When Cr5Mn (Cmmm) is calculated with PET-OMat-S (machine-learned potential), the volume is 11.5 Å³ per atom.
When UO2Br (Cmcm) is measured, the volume is 20.63 Å³/atom (diffraction). We ran r2SCAN+D3(BJ) on UO2Br (Cmcm) and found that its volume is 20.8 Å³ per atom.
When Ru7Co (P-6m2) is calculated with DFT (r2SCAN), the volume is 13.3 Å³ per atom.
We ran PET-OMat-S (machine-learned potential) on RbNiO6I (P312) (pressure: 3 GPa) and found that its volume is 15.0 Å³ per atom.
In experiments on unstrained Fe2O3 (R-3c), the volume is 10.06 Å³/atom (diffraction). When post-perovskite Fe2O3 (Cmcm) ((001)-plane biaxial strain: -1.6%) is calculated with DFT (PBEsol) (remark: doubtful), the volume is 8.4 Å³ per atom.
When Mn3Fe4Co (P2/m) (pressure: 15 GPa) is calculated with MEAM (force field), the volume is 11.0 Å³ per atom.
When Sc3Ir2Zn (P4/mmm) is calculated with DFT (r2SCAN), the volume is 17.2 Å³ per atom.
When Ag2ZrWO6 (R3) is calculated with DFT (PBEsol), the volume is 13.4 Å³ per atom.
When Nb8Sn3AuC4 (Imm2) (pressure: 6 GPa) is calculated with DFT (PBEsol), the volume is 14.9 Å³ per atom.
We ran MS0 on CaK2Se2 (P-3m1) (+1.6% biaxial strain in the (10-10) plane) and found that its volume is 32.6 Å³ per atom.
We ran DFT (PBEsol) on ordered Sn0.5Ge0.125Si0.375 (Cm) ((001)-plane biaxial strain: +0.8%) and found that its volume is 27.4 Å³ per atom.
We ran MACE-MPA-0 (machine-learned potential) on Cu2HfSSe2 (C2/m) ([010] axis strained uniaxially by +2.4%) and found that its volume is 21.1 Å³ per atom.
We ran DFT (PBEsol) on RhCo3Ag3Cu (P-4m2) and found that its volume is 13.3 Å³ per atom.
When RbKCdO2 (I4mm) (+1.5% biaxial strain in the (001) plane) is calculated with MACE-MPA-0+D3(BJ) (machine-learned potential), the volume is 23.9 Å³ per atom.
When HgGaCl4 (P-1) (pressure: 1 GPa) is calculated with rev-vdW-DF2, the volume is 25.5 Å³ per atom.
When Sc4SnC2Se (P-6m2) is calculated with PET-OMat-S (machine-learned potential), the volume is 17.5 Å³ per atom.